First-principles data

ordered BiI0.5Br0.5 (space group C2/m) by r2SCAN+rVV10 => formation enthalpy -0.4 eV per atom
YBrCl6 (space group C2/c) by r2SCAN+rVV10 => theoretical density 2.64 g/cm^3, decomposition energy ΔE_d (compound minus competing phases) 79 meV atom⁻¹, cohesive energy (E_coh) 3.07 eV per atom
BaSrBe2Si2 (space group P-6m2) by r2SCAN meta-GGA => magnetic moment 0.0 Bohr magnetons per atom
TlBiS2 (space group R-3m) by r2SCAN+rVV10 => lowest optic-mode frequency ω_opt,min 42 cm^-1, highest zone-centre vibrational frequency including the LO shift 246 cm^-1, frequency of Tl vibrating in phase with its periodic images 45 cm^-1
Ca2BN2(N3) (space group C2/m) by HSE06 hybrid DFT => formation enthalpy -0.7 eV per atom
Ta2NbGaB4 (space group P3m1) by PBEsol with the coupling to phonons => electronic specific heat coefficient γ 8.53 mJ/(mol K²)
NbO2F (space group P-6m2) by r2SCAN meta-GGA => magnetic moment 0.0 Bohr magnetons per atom
Ca(OH)F (space group P2_1/m) by the Bethe-Salpeter equation (on r2SCAN's bands) => total oscillator strength per unit volume of the lowest-energy bright exciton 2.17 per nm³, singlet–triplet energy gap ΔE_ST 197.3 meV, first bright exciton's oscillator strength in its most strongly absorbed polarisation 6.5 per nm³, Bethe-Salpeter binding energy E_b of the first singlet exciton 1.214 eV, energy of the first bright exciton relative to the lowest singlet exciton 0.000 meV, energy of the first non-dark singlet exciton relative to the lowest singlet 0.000 meV
AcThBiTe (space group P4/mmm) by DFT (PBEsol) => magnetic moment 0.0 Bohr magnetons per atom
SrHF (space group P-62m) by HSE06 hybrid DFT => calculated energy band gap 4.9 eV
HfNbMo4 (space group P4/mmm) by r2SCAN meta-GGA => magnetic moment 0.0 Bohr magnetons per atom
In5Cr3O12 (space group I2_13) by HSE06 hybrid DFT => calculated minimum direct band gap 2.92 eV, theoretical density 6.51 g/cm^3
YSeI (space group Pmmn) by HSE06+D3 => formation enthalpy -1.9 eV per atom
Li6O2(O2) (space group P31) by r2SCAN meta-GGA => formation enthalpy -1.7 eV per atom
BaSrTiO4 (space group I4mm) by r2SCAN meta-GGA (remark: without LO-TO splitting) => highest Γ-point phonon frequency 551 cm^-1
Zr2B2C (space group R-3m) by DFT (PBEsol) => mean linear thermal expansion coefficient at 300 K (full QHA, PBEsol) 5.2 ppm/K, magnitude ratio of negative to positive mode contributions to the CTE at 300 K (PBEsol) 0.0 %
YF3 (space group Cmcm) by HSE06 hybrid DFT => calculated energy band gap 9.9 eV
orthorhombic antiperovskite Ca3GeO (space group Pnma) by HSE06 hybrid DFT => calculated minimum direct band gap 0.68 eV, theoretical density 3.30 g/cm^3, decomposition energy ΔE_d (compound minus competing phases) -14 meV atom⁻¹; vs measured: Ca3GeO (Imma): band gap 0.8 eV (powder, diffuse reflectance)
LaNi2Ge2 (space group I4/mmm) by r2SCAN+rVV10 => formation enthalpy -0.7 eV per atom
SmTaO4 (space group P2_1/c) by r2SCAN meta-GGA => high-frequency dielectric constant ε_∞ 4.64, frequency of the lowest-lying optic mode at the zone centre 55 cm^-1, highest zone-centre vibrational frequency including the LO shift 864 cm^-1, average frequency ω_avg of the polar lattice vibrations 149 cm^-1
Ar2Hg (space group P-3m1) by r2SCAN+rVV10 => atomic volume 33 Å3/atom
Cs2TlIrBr6 (space group Fm-3m) by r2SCAN meta-GGA => atomic volume 35 Å3/atom
HfAg (space group P4/nmm) by phonons alone in r2SCAN, at 300 K => r2SCAN electron mean free path at 300 K 8.6 nm
Hf3Zr3ReSb2 (space group P-62m) by r2SCAN meta-GGA (remark: the magnetic order is undecided) => maximum on-site magnetic moment 0.05 μB, J_s 0.02 T, absolute value of the spin polarization at E_F 23 %, energy by which FM order is favored over the best competing order 0.4 meV per magnetic atom